Simulation summary

Th3Bi2N2 (C2/m), (40-1) facet | r2SCAN | vacuum work function 3.33 eV
Li2Mg3Cl8 (R-3m) | r2SCAN | computed band gap 5.90 eV
CdZn4Se4S (Imm2) | G₀W₀@r2SCAN (with r2SCAN's spin-orbit coupling added) | computed direct QP gap (G₀W₀+SOC) 2.53 eV | computed ΔEg (direct minus fundamental, SOC-corrected G0W0) 0.00 eV
Ca4IrO6 (R-3c) | HSE06 | volume per atom 12.8 A^3/atom; vs experimental value: volume 12.59 Å³/atom (293 K, diffraction)
Ca2IrO5 (Pnma) | r2SCAN+rVV10 | largest atomic magnetic moment 1.02 μB | μ0M 0.00 T | energy of the lowest non-ferromagnetic order relative to the ferromagnetic state -65 meV per magnetic atom
Y4Al2O (I4/mmm) | r2SCAN | magnetic moment per atom 0.00 Bohr magnetons per atom
Tl2HgSnSe4 (I-42m) | HSE06 | computed band gap 1.26 eV; vs experimental value: band gap 1.26 eV
RaSiO3 (P-1) | HSE06 | computed smallest direct gap 5.38 eV
Ti3SnO8 (Cmmm) | r2SCAN | ΔEf -2.93 eV atom⁻¹
C6H14N4 (C2/c), (22-1) facet | r2SCAN+rVV10 | E_surf 0.15 J m-2
Bi16O25 (I-42m), (101) facet | r2SCAN+rVV10 (remark: perhaps lowered by a distortion) | E_surf 0.51 J m-2
L10 TiRh, (101) facet | r2SCAN | vacuum work function 4.27 eV
Y3Ni2Si2 (Pbcm), (102) facet | r2SCAN | vacuum work function 2.97 eV
V2MoRe (Fm-3m) | r2SCAN+DMFT at 600 K with a fixed double counting | spectral weight on magnetic ions normalised to the total at the poorer edge of the DMFT energy gap, assigned 0 if there is no gap or a broad band sets it 0.00 %
Co2MnSn (F-43m) | r2SCAN | magnetic moment per atom 1.72 Bohr magnetons per atom; vs experimental value: Co2MnSn (Fm-3m): net moment 1.26 μB/atom (at 5 K, by SQUID magnetometry, on a polycrystal)
CdSnSbP (Cc), (010) facet | r2SCAN+rVV10 | E_surf 0.65 J m-2
orthorhombic SiP (Cmc21) | HSE06 | computed band gap 1.87 eV; vs experimental value: band gap 1.71 eV
CoC4H2O4·3H2O (Cc) | r2SCAN+rVV10 (remark: the magnetic order is undecided) | magnetic moment per atom 0.15 Bohr magnetons per atom
CuAsS (Pbcn) | HSE06 | computed smallest direct gap 1.16 eV
SiBrCl2 (C2/m) | rev-vdW-DF2 | volume per atom 30.5 A^3/atom
Mg3Se2S (Cc), (010) facet | r2SCAN+rVV10 | ionization energy 6.41 eV
Sc2IrO6 (P321) | HSE06 | computed smallest direct gap 2.07 eV | mass per unit volume 6.00 g/cm³ | E_hull (compound itself excluded from the hull) 72 meV/atom
TeSe2 (C2), light: 520, lifetime: 1, gap: G0W0, bands: semilocal | a photovoltaic cell's simulation (drift-diffusion, with G0W0's gap and AMSET on r2SCAN's bands) | monochromatic cell efficiency η at 520 nm 24.5 % | Voc (520 nm laser) 0.74 V | short-circuit current per unit incident power under 520 nm laser illumination 419 mA/W | fill factor under 520 nm laser illumination 79 %
NbCrCo (Amm2) | r2SCAN | volume per atom 13.3 A^3/atom
CaCd2P2 (P-3m1) | r2SCAN+rVV10 | volume per atom 22.1 A^3/atom; vs experimental value: volume 22.28 Å³/atom (diffraction)
o-lithium manganese(III) oxide | PBE0 | ΔEf -2.06 eV atom⁻¹; vs experimental value: formation enthalpy -839.4 kJ/mol (powder, 300 K)
Fe3GaSi2 (P212121), double counting: fixed, bands: r2scan, kelvin: 600 | r2SCAN+DMFT at 600 K with a fixed double counting | spectral weight on magnetic ions normalised to the total at the poorer edge of the DMFT energy gap, assigned 0 if there is no gap or a broad band sets it 0.00 %
Cu3Co3Te2O12 (R-3) | r2SCAN+U | magnetic moment per atom 0.00 Bohr magnetons per atom
K2S2O7 (potassium pyrosulfate) (C2/c) | HSE06 | computed band gap 7.50 eV
NiAu7 (Fm-3m) | r2SCAN | ΔEf 0.08 eV atom⁻¹
HfSiO4 (hafnium silicate) (I41/amd), gap: HSE06, wavelength: 266, thickness: 500 | an independent-particle absorption spectrum (r2SCAN, shifted to HSE06's gap) | computed absorption onset relative to the band gap 0.39 eV | real refractive index (266 nm) 1.98 | birefringence at 266 nm 0.058
MgAl10O16 (R3m) | r2SCAN+rVV10 | mass per unit volume 3.66 g/cm³ | E_hull (compound itself excluded from the hull) 36 meV/atom | cohesive energy Ec 6.46 eV atom⁻¹